First-principles data

Cr2Co2C [R-3m] / vdW-DF2 / mean density of states in a window of roughly ±0.2 eV centred on EF 1.391 states/eV per atom / degree of spin polarisation around EF -21.62 % / maximum site-projected spin moment 1.459 Bohr magnetons
C₁₂H₄I₄O₂S₄ [#2] / r2SCAN+D3(BJ) / unit-cell parameter a 6.901 angstrom / unit-cell parameter b 7.515 angstrom / c-axis lattice parameter 9.765 angstrom / mass density 3.092 g/cm³ / average nearest-neighbor distance 1.426 angstrom [experimental value: a = 7.1, b = 7.729, c = 9.751 Å (single crystal, 300 K, synchrotron single-crystal X-ray diffraction, on the paper's own axes)]
NbSn₂ [#70], at 3 GPa / r2SCAN / maximum first-shell bond length around tin 3.622 angstrom / dilatation ΔV/V -2.666 %
SnGe2SSe2 [Imm2] / revPBE0 / calculated Eg 0.76 eV
CsPdO₆Br [#149], on the lattice of CsPdO6I / PBEsol / Voigt–Reuss–Hill shear modulus 23.85 GPa / Young's modulus (Voigt–Reuss–Hill average) 59.96 GPa / C11 128.4 GPa / C12 44.77 GPa / C13 9.75 GPa
Ni₈AgAu₃ [#187] / PET-OMat-S (machine-learned potential) / C11 169.0 GPa / C12 261.2 GPa / C13 62.44 GPa / C33 349.3 GPa / C44 8.66 GPa
ordered PdSi₂.₅Ge₀.₅P₂ [#1], -4.5% uniaxial strain along [010] / PBEsol0 / calculated minimum vertical band gap 1.981 eV
Pt₅Al₆ [#71] / MACE-MPA-0 (machine-learned potential) (remark: without LO-TO splitting) / highest Γ-point phonon frequency 318 cm-1